First-principles data

[DFT-LDA] rock-salt gallium monotelluride (#225), +0.5% uniaxial deformation along [110]: volume = 24.4 Å3/atom [observed: unstrained GaTe (C2/m): volume 29.94 Å³/atom (diffraction)]
[DFT (PBEsol)] In3CdBi (#11): volume = 26.0 Å3/atom
[r2SCAN meta-GGA] Ag2HgSnS4 (Ama2): volume = 24.8 Å3/atom
[HSE06 hybrid DFT] hexagonal calcium dihydride, initial space group Cmcm: volume = 11.2 Å3/atom [observed: CaH2 (Pnma): volume 12.25 Å³/atom (150 K, diffraction)]
[r2SCAN meta-GGA] MnGa2Al6 (#174): volume = 15.6 Å3/atom
[r2SCAN meta-GGA] zircon-type LuVO4 (I41/amd), +1.5% biaxial strain in the (001) plane: volume = 13.1 Å3/atom [observed: unstrained LuVO4 (I41/amd): volume 12.80 Å³/atom (298 K, diffraction)]
[DFT (PBEsol)] C4H4As8 (#14), at 8 gigapascals (remark: doubtful: it relaxed to a cell whose proportions differ from the given one's by over 8%): volume = 13.5 Å3/atom
[rSCAN] CaCu2GeS4 (#121): volume = 20.4 Å3/atom
[DFT-LDA] WRu (#221): volume = 14.5 Å3/atom
[r2SCAN meta-GGA] Ta3WB3 (R3m), at 3 GPa: volume = 12.7 Å3/atom
[B1WC] NiPbH6 (R-3m): volume = 8.7 Å3/atom
[r2SCAN meta-GGA] Ni9GeSb2 (P4/mmm): volume = 12.1 Å3/atom
[rev-vdW-DF2] Sc2CI2 (P-3m1): volume = 22.9 Å3/atom
[DFT (PBEsol)] Ca2SrCuO4 (#65): volume = 14.2 Å3/atom
[HSE06 hybrid DFT] SrPbSn2O6 (P42/mcm): volume = 13.3 Å3/atom
[rSCAN] FeSi-type chromium monogermanide, ε_biax = -1% in the (001) plane (remark: doubtful): volume = 13.7 Å3/atom
[MACE-MPA-0 (machine-learned potential)] TiWAl10 (#149), ε_biax = +0.5% in the (0001) plane: volume = 15.5 Å3/atom
[MACE-MPA-0 (machine-learned potential)] TiRhCoCu (#216): volume = 13.1 Å3/atom
[DFT-LDA] ordered K0.25Cs0.75I (#65): volume = 49.0 Å3/atom
[MACE-MPA-0 (machine-learned potential)] Sc3Ir2Hg3 (#189): volume = 19.6 Å3/atom
[HSE06 hybrid DFT] K4AuCuAsP (#8): volume = 28.3 Å3/atom
[N12] MgCeNi2P2 (#164) (remark: doubtful: it relaxed to a cell whose proportions differ from the given one's by over 8%): volume = 14.6 Å3/atom
[r2SCAN meta-GGA] AlIn3Ge4O14 (#166): volume = 10.2 Å3/atom
[rVV10] Nb2Ta2S7Te (#6): volume = 21.3 Å3/atom
[r2SCAN meta-GGA] Sn3SeTe2 (#15): volume = 30.7 Å3/atom
[PET-OMAD-S (machine-learned potential)] Sc3Zn4Si4 (#71), -1.2% uniaxial deformation along [010]: volume = 15.8 Å3/atom
[HSE06 hybrid DFT] NbWRu2Rh2 (#44): volume = 15.0 Å3/atom
[rev-vdW-DF2] rhombohedral S (R-3), -0.75% biaxial strain in the (11-20) plane: volume = 22.4 Å3/atom [observed: unstrained S (R-3): volume 24.10 Å³/atom (diffraction)]
[PET-OMAD-S (machine-learned potential)] Sr2Bi2O2Se3 (#12), at 4 gigapascals: volume = 22.1 Å3/atom [observed: Sr2Bi2O2Se3 (P21/c) at ambient pressure: volume 24.33 Å³/atom (295 K, diffraction)]
[r2SCAN meta-GGA] FrKNaAuTe2 (P3m1): volume = 36.5 Å3/atom
[DFT (PBEsol)] Ba2CaUO6 (Fm-3m): volume = 16.1 Å3/atom
[TPSS] RuAgCo (#25): volume = 13.9 Å3/atom